A K substitutional on Sr in SrPdF₄ (I4/mcm, no. 140) (1 in 4) was studied in PBEsol, where its substitutional energy equals 4.32 eV.
Mn substituting for In in Ni3In (Pm-3m) (1 in 8) was studied in optB86b-vdW, where its density of states within about 0.4 eV of the Fermi energy equals 1.128 states/eV per atom, its total magnetic moment per cell equals 8.195 Bohr magnetons and its maximum atom-resolved spin moment equals 2.833 Bohr magnetons.
Within HSE06, RuPd₅GeSi₂ (Amm2, no. 38) (remark: doubtful: it includes the strain energy of another functional's geometry) is found to have a heat of formation of -0.68 eV atom⁻¹.
Pb₄Sn₂S₂Te₃Se (Amm2, no. 38) was studied in r2SCAN, where its CBM effective mass equals 0.56 mₑ.
A Cl substitutional on Se (site 4 of 4) in TiSnPt₂Se₈ (P-1, no. 2) (1 in 16) was studied in TM, where its density of states within about 0.4 eV of the Fermi energy equals 0.256 states/eV per atom.
A neutral vacant Ga site (site 3 of 3) in In₄Ga₃Sb₇ (Imm2, no. 44) (28-atom cell) was studied in r2SCAN, where its mean outward displacement of first-shell atoms from the defect site equals -0.223 Å and its displacement d_max of the most displaced host atom equals 0.285 Å.
Within r2SCAN, a neutral vacant Cr site (site 2 of 2) in CaCr₂HfO₆ (R3, no. 146) (40-atom cell) is found to have a mean outward displacement of first-shell atoms from the defect site of 0.194 Å and a displacement d_max of the most displaced host atom of 0.282 Å.
PtAgCu2 (I4/mmm) was studied in EAM (force field) (remark: doubtful: it relaxed to a cell whose proportions differ from the given one's by over 8%; without LO-TO splitting), where its highest-frequency Γ mode without LO–TO splitting equals 238 cm-1.
Within PBEsol, a (110)-oriented surface of Nb₃Ir₄Zn (P4/mmm, no. 123) (6.1 Å film) is found to have a γ_surf of 2.79 J m⁻².
Within r²SCAN+rVV10, a neutral K vacancy (site 1 of 2) in KFeSSe (P2) (48-atom cell) (remark: doubtful) is found to have a total magnetic moment per cell of 0.085 Bohr magnetons and a maximum atom-resolved spin moment of 3.335 Bohr magnetons.
The (001) surface of PdBiSe (P213) (9.6 Å film) was studied in r²SCAN+SOC, where its density of states within about 0.2 eV of the Fermi energy equals 0.473 states/eV per atom.
Within BLYP, Heusler MnCo₂Ge is found to have a density of states within about 0.4 eV of the Fermi energy of 0.388 states/eV per atom, a DOS spin polarization near EF of 64.63 % and a maximum atom-resolved spin moment of 3.004 Bohr magnetons. Experiment gives it an ordered moment of 3.61 μB (for Mn, spin moment, neutron scattering).
Within r2SCAN, a Bi substitutional on Pb (site 3 of 3) in Pb₃Sn₂S₄Se (C2, no. 5) (1 in 15) (remark: doubtful) is found to have a substitutional energy of 1.10 eV.
Within r2SCAN, WRu₄ (I4/m, no. 87) is found to have a heat of formation of 0.07 eV atom⁻¹.
Within r2SCAN, Co₂Ni₃ (I4/mmm, no. 139) is found to have a volumetric mass density of 9.219 g/cm3, a mean NN distance of 2.441 Å and a mean Ni–neighbor distance (12 nearest neighbors) of 2.465 Å. In experiments on Co0.4Ni0.6 (alloy, Fm-3m), the density is 9 g/cm³ (film, electrodeposited).
A film with its surfaces parallel to the (10-10) planes of Zr₂NiZn₃ (about 9 Å thick (on the ordered crystal's own axes), with Hg for the outermost Zn) was studied in PBEsol, where its mean NN distance equals 2.649 Å, its vertical distance between the top and bottom atoms equals 8.048 Å and its distance from a substituent to the closest unsubstituted atom of the slab equals 2.779 Å.
HgGeSe (P3m1) was studied in PBEsol, where its length of lattice vector a equals 3.843 Å and its cell parameter along the c axis equals 5.441 Å.
Within RS-DDH, a Sn substitutional on P in KZnP (P6₃/mmc, no. 194) (1 in 8) is found to have a calculated energy separation between the highest filled and lowest empty states of 0.000 eV.
A (110)-oriented surface of YTaN₂O (Pnma, no. 62) (9.2 Å film) was studied in HSE06, where its calculated VBM–CBM gap equals 3.00 eV. As measured, bulk YTaN2O (alloy, Pnma) has a band gap of 2.1 eV (diffuse reflectance).
Within r2SCAN, a Mg substitutional on P (site 2 of 5) in beryllium diphosphide (BeP₂) (C2/c, no. 15) (1 in 32) is found to have a length of lattice vector a of 10.10 Å, a unit-cell parameter b of 10.12 Å, a cell parameter along the c axis of 7.976 Å, a doped-site bond distance d_avg, averaged over the 4 nearest neighbours of 2.543 Å and a ΔV_atom/V_atom of 1.652 %.
Zr₂SeTe₃ (P-3m1, no. 164) was studied in rVV10, where its elastic modulus C33 equals 40.68 GPa, its elastic modulus C44 equals 13.24 GPa and its VRH Poisson's ratio equals 0.236.
A S substitutional on Cl (site 2 of 2) in rubidium chloride (RbCl) (R3m, no. 160) (25% S) was studied in HSE06, where its calculated largest Eg near the Fermi energy equals 3.170 eV, its calculated energy separation between the highest filled and lowest empty states equals 0.000 eV and its total magnetic moment per cell equals 1 Bohr magnetons. Measurements on undoped RbCl (rocksalt, Fm-3m) find a band gap of 8.2 eV (80 K, direct, Γ15(3/2)-Γ1 interband threshold, optical absorption).
A (100)-oriented surface of Co₂WSi₂ (I4/mmm, no. 139) (7.0 Å film) was studied in r²SCAN-L, where its electron work function equals 4.93 eV.
A film with its surfaces parallel to the (10-10) planes of MgSc₃In₂ (about 9 Å thick ({211} on the underlying cubic axes), with Al for the outermost In) was studied in PBEsol, where its mean NN distance equals 2.952 Å, its vertical distance between the top and bottom atoms equals 7.100 Å and its distance from a substituent to the closest unsubstituted atom of the slab equals 2.851 Å.